DFT results

When As(Se) in WSSe (space group P-3m1) (1/8 substitution) is calculated with MS2 (remark: doubtful: it includes the strain energy of another functional's geometry), the substitutional energy is 1.58 eV.
When the (110) surface of Hf3CN2 (space group I4/mmm) (6.9 Å film) is calculated with PBE, the D(E) averaged from about 0.2 eV below to about 0.2 eV above EF is 0.233 states/eV per atom.
We ran LDA on a sheet of Td-tungsten(IV) telluride (N = 2 layers) and found that its work function is 4.51 eV. In the lab, WTe2 (Pmn21) shows a work function of 4.9 eV ((001) face, laser ARPES).
When indium aluminum gallium telluride (In2AlGaTe4) (space group P3m1) is calculated with r2SCAN+rVV10 (remark: doubtful: it includes the strain energy of another functional's geometry), the heat of formation is -0.42 eV per atom.
We ran PBE on a (11-20) slab of zirconium tantalum carbide (ZrTaC2) (space group R-3m) (4.8 Å thin film) and found that its D(E) averaged from about 0.2 eV below to about 0.2 eV above EF is 0.480 states/eV per atom.
When a sheet of moly disulfide (MoS2) is calculated with WC, the EA is 4.34 eV.
We ran r²SCAN on LaYSiGeO7 (space group P1) (remark: doubtful) and found that its hole conductivity effective mass (directional harmonic mean) is 2.995 m_0.
When a (11-20) slab of Ir-Cu compound IrCu (space group P-6m2) (5.3 Å thin film) is calculated with PBEsol, the D(E) averaged from about 0.2 eV below to about 0.2 eV above EF is 1.000 states/eV per atom.
We ran LDA on the WGeSi (100) surface (space group I4mm) (8.1 Å thin film) and found that its work function is 5.09 eV.
We ran RPBE on the (100) surface of rutile TiO2 (space group P42/mnm) (4.6 Å film) and found that its EA is 4.56 eV. Experiment gives TiO2 (rutile, P42/mnm) an electron affinity of 3.9 eV (approximate).
We ran rev-vdW-DF2 on GeBi2Te4 (space group R3m) and found that its heat of formation is -0.17 eV per atom. As measured, GeBi2Te4 (R-3m) has a formation enthalpy of -149.8 kJ/mol (powder, 298 K, EMF of concentration cells).
When ordered Ga0.5Al0.5N (space group R3m) is calculated with HSE06@PBE, the calculated band gap Eg is 4.03 eV.